L12-ordered PtFe$_{3}$ ((111)-plane biaxial strain: -0.5%) was studied in OFR2, where its volume equals 12.6 Å³ per atom. Experiment gives unstrained PtFe3 (Pm-3m) a volume of 12.97 Å³/atom (diffraction).
carbon dioxide (space group P4$_{2}$/mnm) (at 4 gigapascals) was studied in LDA, where its volume equals 10.4 Å³ per atom. In the lab, CO2 (Pa-3) at ambient pressure shows a volume of 14.82 Å³/atom (150 K, diffraction).
Within r2SCAN+SOC, Ag8Al (space group I4/mmm) is found to have a volume of 17.0 Å³ per atom.
CoSr$_{2}$Ge (space group R3m) (uniaxially strained by -2% along [0001]) was studied in SG4, where its volume equals 29.5 Å³ per atom.
Within PBEsol, ZnAg$_{2}$Hf$_{2}$F$_{14}$ (space group C2/m) is found to have a volume of 14.3 Å³ per atom.
Within B1WC, Zn$_{2}$Mg$_{2}$S$_{3}$Se (space group Cmm2) is found to have a volume of 21.5 Å³ per atom.
BaSrTi2O6 (space group Pmm2) was studied in SevenNet-l3i5+D3(BJ) (machine-learned potential), where its volume equals 12.5 Å³ per atom.
Within HSE06, SrBi2O6 (space group P-31m) (at 5 GPa) is found to have a volume of 15.1 Å³ per atom. In experiments on SrBi2O6 (P-31m) at ambient pressure, the volume is 15.77 Å³/atom (diffraction).
Within HSE06, Na$_{2}$SiSe$_{3}$ (space group P2$_{1}$/c) is found to have a volume of 26.7 Å³ per atom.
Tl$_{3}$AsS$_{3}$ (space group R3m) ((0001)-plane biaxial strain: -1.6%) was studied in LAK, where its volume equals 29.8 Å³ per atom. In experiments on unstrained Tl3AsS3 (R3m), the volume is 26.41 Å³/atom (diffraction).
Within CHGNet 0.3.0 (machine-learned potential), Ag$_{3}$CuBa$_{2}$O$_{4}$ (space group C2/m) ((001)-plane biaxial strain: +1.2%) is found to have a volume of 19.2 Å³ per atom.
Within r2SCAN, ZnMgSrSi$_{2}$ (space group I$\bar{4}$) is found to have a volume of 20.7 Å³ per atom.
AlB$_{2}$N$_{2}$As (space group Fmm2) was studied in r2SCAN+rVV10, where its volume equals 11.9 Å³ per atom.
TaNa$_{2}$CsSe$_{4}$ (space group I$\bar{4}$2m) was studied in AM05, where its volume equals 33.4 Å³ per atom.
Within r2SCAN, PuSi2 (space group P6/mmm) (remark: not the ground state; doubtful: the cell isn't fully relaxed) is found to have a volume of 18.5 Å³ per atom. In the lab, PuSi2 (I41/amd) shows a volume of 17.99 Å³/atom (diffraction).
Within PBEsol, NiRu6Al (space group P4/mmm) is found to have a volume of 13.1 Å³ per atom.
Within MACE-MPA-0 (machine-learned potential), Hf2FeSi (space group Pmmn) is found to have a volume of 16.7 Å³ per atom.
Sn$_{5}$S$_{2}$Se$_{2}$Te (space group R3m) was studied in PBEsol, where its volume equals 26.1 Å³ per atom.
Within SevenNet-l3i5 (machine-learned potential), Cu$_{5}$RhPt$_{4}$ (space group C2/m) is found to have a volume of 13.7 Å³ per atom.
Ru$_{2}$CoSb (space group Fm$\bar{3}$m) ((111)-plane biaxial strain: +2%) was studied in rVV10, where its volume equals 15.4 Å³ per atom.
Within r2SCAN+rVV10, C$_{26}$H$_{8}$Br$_{2}$F$_{14}$N$_{2}$O$_{4}$ (space group P$\bar{1}$) (at 1 gigapascals) is found to have a volume of 10.4 Å³ per atom. In experiments on C26H8Br2F14N2O4 (P-1) at ambient pressure, the volume is 11.57 Å³/atom (100 K, diffraction).
TiCa$_{2}$S$_{2}$Se$_{2}$ (space group I4/mmm) was studied in r2SCAN, where its volume equals 23.3 Å³ per atom.
Pb$_{5}$STe$_{2}$Se$_{2}$ (space group Imm2) (uniaxially strained by +1.5% along [010]) was studied in PET-OMAD-S (machine-learned potential), where its volume equals 30.3 Å³ per atom.
VLuPO (space group Pmma) was studied in r2SCAN, where its volume equals 16.9 Å³ per atom.